Simulation summary

| compound | space group | system | functional | result | expt. |
|---|---|---|---|---|---|
| HfZrSnS6 | - | atomically thin sheet | PBE | a 6.382 angstrom; nearest-neighbor distance averaged over all atoms 2.568 angstrom; thickness t measured between outermost atomic centres 2.924 angstrom; shortest Hf–neighbor distance in the first coordination shell 2.561 angstrom; maximum distance from Hf to its first-shell neighbors 2.561 angstrom | - |
| ordered Ga0.2Al0.8Sb | Imm2, #44 | -0.75% biaxial strain in the (100) plane | PBEsol | a 4.382 angstrom; b 21.61 angstrom; c-axis length 6.104 angstrom; crystallographic density Dx 4.519 g/cm3; nearest-neighbor distance averaged over all atoms 2.651 angstrom; shortest Ga–neighbor distance in the first coordination shell 2.638 angstrom | - |
| Sc2Ge3Te6 | R3m, #160 | - | rev-vdW-DF2 | a 4.087 angstrom; c-axis length 64.97 angstrom; crystallographic density Dx 5.691 g/cm3; nearest-neighbor distance averaged over all atoms 2.838 angstrom | - |
| Si5Ge3 | P-43m | at 2 GPa | PBEsol | a 5.471 angstrom; crystallographic density Dx 3.634 g/cm3; nearest-neighbor distance averaged over all atoms 2.357 angstrom; shortest Si–neighbor distance in the first coordination shell 2.345 angstrom; maximum distance from Si to its first-shell neighbors 2.377 angstrom; relative change in volume ΔV/V0 -2.217 % | - |
| Ni3HgC | Pm-3m, #221 | - | PBE | a 3.880 angstrom; crystallographic density Dx 11.05 g/cm3; nearest-neighbor distance averaged over all atoms 2.101 angstrom | - |
| ordered In0.75Al0.25Sb | Pmm2, #25 | +1.5% biaxial strain in the (100) plane | PBEsol | a 4.491 angstrom; b 9.205 angstrom; c-axis length 6.481 angstrom; crystallographic density Dx 5.321 g/cm3; nearest-neighbor distance averaged over all atoms 2.755 angstrom; shortest In–neighbor distance in the first coordination shell 2.811 angstrom | - |
| MoSn2S6 | R-3, #148 | -1% uniaxial strain along [0001] | rev-vdW-DF2 | a 6.406 angstrom; c-axis length 16.34 angstrom; crystallographic density Dx 4.509 g/cm3; nearest-neighbor distance averaged over all atoms 2.467 angstrom; shortest Sn–neighbor distance in the first coordination shell 2.625 angstrom; maximum distance from Sn to its first-shell neighbors 2.625 angstrom | - |
| ScGe2InTe5 | P3m1, #156 | +0.5% biaxial strain in the (0001) plane | rVV10 | a 4.300 angstrom; c-axis length 17.13 angstrom; crystallographic density Dx 5.708 g/cm3; nearest-neighbor distance averaged over all atoms 2.953 angstrom; shortest Ge–neighbor distance in the first coordination shell 2.971 angstrom; maximum distance from Ge to its first-shell neighbors 3.143 angstrom | - |
| RuSbAs | Pmn21, #31 | +1% biaxial strain in the (010) plane | PBE | a 3.155 angstrom; b 6.473 angstrom; c-axis length 5.808 angstrom; crystallographic density Dx 8.338 g/cm3; nearest-neighbor distance averaged over all atoms 2.539 angstrom; shortest As–neighbor distance in the first coordination shell 2.485 angstrom | unstrained RuSbAs (loellingite, Pnnm): density = 8.45 g/cm³ (298 K) |
| TaMoC2 | P4/mmm, #123 | - | r2SCAN | a 3.123 angstrom; c-axis length 4.423 angstrom; crystallographic density Dx 11.58 g/cm3; nearest-neighbor distance averaged over all atoms 2.208 angstrom | - |
| MgMnCo2Ag2 | P21/m, #11 | -0.75% uniaxial strain along [001] | PBEsol | a 5.312 angstrom; b 3.954 angstrom; c-axis length 7.986 angstrom; crystallographic density Dx 8.254 g/cm3; nearest-neighbor distance averaged over all atoms 2.467 angstrom; shortest Mg–neighbor distance in the first coordination shell 2.550 angstrom | - |
| HfSn3O8 | P-42m, #111 | at 6 GPa | r2SCAN | a 5.001 angstrom; c-axis length 5.261 angstrom; crystallographic density Dx 8.364 g/cm3; nearest-neighbor distance averaged over all atoms 2.010 angstrom; shortest Hf–neighbor distance in the first coordination shell 2.071 angstrom; maximum distance from Hf to its first-shell neighbors 2.071 angstrom | - |
| ordered Sn0.5Ge0.5 | F222, #22 | -2.4% biaxial strain in the (100) plane | PBEsol | a 3.111 angstrom; b 7.434 angstrom; c-axis length 22.96 angstrom; crystallographic density Dx 7.180 g/cm3; nearest-neighbor distance averaged over all atoms 2.722 angstrom; shortest Sn–neighbor distance in the first coordination shell 2.776 angstrom | - |
| In3AsSb2 | P3m1, #156 | +1% biaxial strain in the (0001) plane | PBEsol | a 4.557 angstrom; c-axis length 10.99 angstrom; crystallographic density Dx 5.570 g/cm3; nearest-neighbor distance averaged over all atoms 2.740 angstrom; shortest In–neighbor distance in the first coordination shell 2.643 angstrom; maximum distance from In to its first-shell neighbors 2.831 angstrom | - |
| RbAgMnO3 | Pna21 | - | PBE+U | a 7.024 angstrom; b 10.75 angstrom; c-axis length 5.394 angstrom | - |
| Ge4S2SeTe | Pm, #6 | +2% uniaxial strain along [100] | rev-vdW-DF2 | a 4.541 angstrom; b 3.839 angstrom; c-axis length 10.95 angstrom; crystallographic density Dx 4.880 g/cm3; nearest-neighbor distance averaged over all atoms 2.503 angstrom; shortest Se–neighbor distance in the first coordination shell 2.595 angstrom | - |
| YNbO4 | P21, #4 | at 3 GPa | PBEsol | a 5.123 angstrom; b 5.164 angstrom; c-axis length 5.273 angstrom; crystallographic density Dx 5.905 g/cm3; nearest-neighbor distance averaged over all atoms 2.019 angstrom; shortest O–neighbor distance in the first coordination shell 1.943 angstrom | YNbO4 (β-fergusonite, C2/c) at ambient pressure: density = 5.57 g/cm³ (calculated from cell) |
| Sb | Pm-3m, #221 | at 6 GPa | r2SCAN | a 3.003 angstrom; crystallographic density Dx 7.466 g/cm3; nearest-neighbor distance averaged over all atoms 3.003 angstrom; shortest Sb–neighbor distance in the first coordination shell 3.003 angstrom; maximum distance from Sb to its first-shell neighbors 3.003 angstrom; relative change in volume ΔV/V0 -7.949 % | Sb (Pm-3m) at ambient pressure: a = 3.16 Å (diffraction); Sb (trigonal, R-3m) at ambient pressure: density = 6.62 g/cm³ (293 K) |
| BiF3 | Pnma, #62 | +1% biaxial strain in the (001) plane | PBEsol | a 6.822 angstrom; b 7.243 angstrom; c-axis length 4.352 angstrom; crystallographic density Dx 8.216 g/cm3; nearest-neighbor distance averaged over all atoms 2.356 angstrom; shortest Bi–neighbor distance in the first coordination shell 2.355 angstrom | BiF3 (Pnma): a = 6.56, b = 7.017, c = 4.845 Å (powder XRD, on the paper's own axes); unstrained BiF3 (cubic, Fm-3m): density = 8.3 g/cm³ (298 K) |
| ordered In0.5Ga0.5N | Cm, #8 | - | PBE | a 12.59 angstrom; b 3.386 angstrom; c-axis length 8.048 angstrom; crystallographic density Dx 6.391 g/cm3; nearest-neighbor distance averaged over all atoms 2.019 angstrom; conventional unit cell angle β 104.9 deg | - |
| BaSrZr2O6 | P4/mmm, #123 | - | r2SCAN | a 4.178 angstrom; c-axis length 8.356 angstrom; crystallographic density Dx 5.731 g/cm3; nearest-neighbor distance averaged over all atoms 2.253 angstrom; shortest O–neighbor distance in the first coordination shell 2.062 angstrom; maximum distance from O to its first-shell neighbors 2.116 angstrom | - |
| K2Fe4Zn2O7 | P42/mnm, #136 | - | PBE+U | a 10.90 angstrom; c-axis length 3.597 angstrom | - |
| Mg2AsI | R3m, #160 | +1.5% biaxial strain in the (0001) plane | PBEsol | a 4.486 angstrom; c-axis length 21.91 angstrom; crystallographic density Dx 3.267 g/cm3; nearest-neighbor distance averaged over all atoms 2.624 angstrom; shortest I–neighbor distance in the first coordination shell 2.957 angstrom; maximum distance from I to its first-shell neighbors 3.282 angstrom | - |
| Sr2HfTiO6 | P4/mmm, #123 | - | PBE | a 4.059 angstrom; c-axis length 8.049 angstrom; crystallographic density Dx 6.230 g/cm3; nearest-neighbor distance averaged over all atoms 2.153 angstrom | - |
| InGa4AlSb6 | Cm, #8 | -1.5% biaxial strain in the (001) plane | r2SCAN | a 14.35 angstrom; b 4.336 angstrom; c-axis length 12.53 angstrom; crystallographic density Dx 5.413 g/cm3; nearest-neighbor distance averaged over all atoms 2.650 angstrom; shortest Sb–neighbor distance in the first coordination shell 2.620 angstrom | - |
| Ni2SnBi | P-6m2, #187 | - | r2SCAN | a 4.020 angstrom; c-axis length 15.47 angstrom; crystallographic density Dx 10.24 g/cm3; nearest-neighbor distance averaged over all atoms 2.591 angstrom; shortest Sn–neighbor distance in the first coordination shell 2.610 angstrom; maximum distance from Sn to its first-shell neighbors 2.658 angstrom | - |
| PtNiGe2 | Pmc21 | -2.4% biaxial strain in the (001) plane | PBE | a 3.521 angstrom; b 5.929 angstrom; c-axis length 5.754 angstrom; crystallographic density Dx 11.03 g/cm3; nearest-neighbor distance averaged over all atoms 2.420 angstrom; shortest Ni–neighbor distance in the first coordination shell 2.397 angstrom | - |
| In2AlAs2Sb | P3m1, #156 | - | PBEsol | a 4.309 angstrom; c-axis length 10.59 angstrom; crystallographic density Dx 5.149 g/cm3; nearest-neighbor distance averaged over all atoms 2.584 angstrom; shortest Sb–neighbor distance in the first coordination shell 2.738 angstrom; maximum distance from Sb to its first-shell neighbors 2.805 angstrom | - |
| FePtNi2 | Pmmm | +1.2% biaxial strain in the (001) plane | LDA | a 2.613 angstrom; b 3.515 angstrom; c-axis length 5.118 angstrom; crystallographic density Dx 13.01 g/cm3; nearest-neighbor distance averaged over all atoms 2.463 angstrom; shortest Pt–neighbor distance in the first coordination shell 2.559 angstrom | - |
| Na2CaCrF7 | Ima2, #46 | - | PBE+U | a 11.16 angstrom; b 7.649 angstrom; c-axis length 7.884 angstrom | - |
| In2GaS3 | Immm, #71 | +0.75% biaxial strain in the (001) plane | PBE | a 3.922 angstrom; b 5.763 angstrom; c-axis length 11.73 angstrom; crystallographic density Dx 4.956 g/cm3; nearest-neighbor distance averaged over all atoms 2.740 angstrom; shortest S–neighbor distance in the first coordination shell 2.711 angstrom | - |
| CsW3O9 | P6/mmm | - | PBEsol | a 7.423 angstrom; c-axis length 3.826 angstrom; crystallographic density Dx 7.533 g/cm3; nearest-neighbor distance averaged over all atoms 2.025 angstrom; shortest Cs–neighbor distance in the first coordination shell 3.330 angstrom; maximum distance from Cs to its first-shell neighbors 4.176 angstrom | - |